Compound  Space group  Method  Average volume per atom [Å3/atom]  measured
Cs6Cu12ScTi2Mo2ReTe8Se12S4  Pm  r²SCAN  29.1  -
orthorhombic ZnBe$_2$SeS$_2$  Cmc2$_1$  r²SCAN+rVV10  16.7  -
tetragonal Ba$_3$GeO$_4$  P$\bar{4}$  r²SCAN  19.8  -
CdNi2O4  I41/amd  HSE06  10.9  -
NaSc28As24Te8  P-3m1  r²SCAN+rVV10  22.6  -
tetragonal Ba$_2$HfO$_4$  I4/mmm  r²SCAN+rVV10  16.6  -
tetragonal LiCuI$_2$  I$\bar{4}$2d  HSE06+D3  28.0  -
tetragonal TiO$_2$  I4/mmm  r²SCAN  11.9  TiO2 (P42/mnm): volume = 10.39 Å³/atom (diffraction)
monoclinic Cu$_{16}$Zn$_8$Sn$_7$AsPTe$_7$Se$_{24}$  Cm  HSEsol  23.6  -
orthorhombic Pd$_2$GeP  Pmc2$_1$  r²SCAN  15.8  -
monoclinic Na$_2$SnS$_3$  C2/m  r²SCAN+rVV10  20.8  -
orthorhombic CsNbWO$_5$F$_2$  Pmm2  r²SCAN+rVV10  15.5  -
rhombohedral Cs$_2$Ba$_3$Ag$_{18}$  R$\bar{3}$m  r²SCAN+rVV10  25.3  -
orthorhombic Co$_2$PdPt$_2$  Cmmm  r²SCAN  13.7  -
tetragonal Cs$_2$ZnO$_2$  I4/mmm  r²SCAN  26.8  -
monoclinic Ca$_3$(PO$_4$)$_2$  P2$_1$/c  r²SCAN  14.6  Ca3(PO4)2 (R-3m): volume = 11.42 Å³/atom (diffraction)
orthorhombic Sc$_2$W$_5$B$_7$  Cmcm  r²SCAN  10.8  -
tetragonal Fe$_7$Au  P4/mmm  r²SCAN  12.6  -
orthorhombic Ni$_4$AgBi$_5$  Cmcm  rev-vdW-DF2  20.8  -
tetragonal Be$_4$Sb$_2$Te$_3$  I4$_1$/amd  r²SCAN+rVV10  23.6  -
orthorhombic Cu$_5$ZnGa$_2$  Pmm2  r²SCAN  12.5  -
rhombohedral Al$_3$RuO$_6$  R$\bar{3}$  r²SCAN  9.1  -
orthorhombic As$_2$Se$_3$  P2$_1$2$_1$2  r²SCAN+D4  28.7  As2Se3 (P21/c): volume = 25.62 Å³/atom (diffraction)
PbNiV2O8  C2/m  r²SCAN+U  12.9  -
Mg8MoCd7Sn16As32  P-4  r²SCAN+rVV10  27.6  -
tetragonal K$_2$Zn$_6$O$_7$  P4$_2$/mnm  r²SCAN+rVV10  12.8  K2Zn6O7 (P42nm): volume = 13.20 Å³/atom (diffraction)
ScFeGa5  P4/mmm  r²SCAN  16.2  -
trigonal LiNb$_8$B$_3$O$_8$  P$\bar{3}$m1  r²SCAN  12.9  -
rhombohedral Zn$_2$AuAlS$_4$  R$\bar{3}$m  r²SCAN  19.8  -
orthorhombic NaBiS$_2$  Ccc2  r²SCAN  23.9  -
orthorhombic Pd$_6$PtAu$_2$Hg$_9$  Cmmm  r²SCAN  17.9  -
monoclinic Mg$_2$V$_4$O$_9$  C2/c  r²SCAN  9.9  -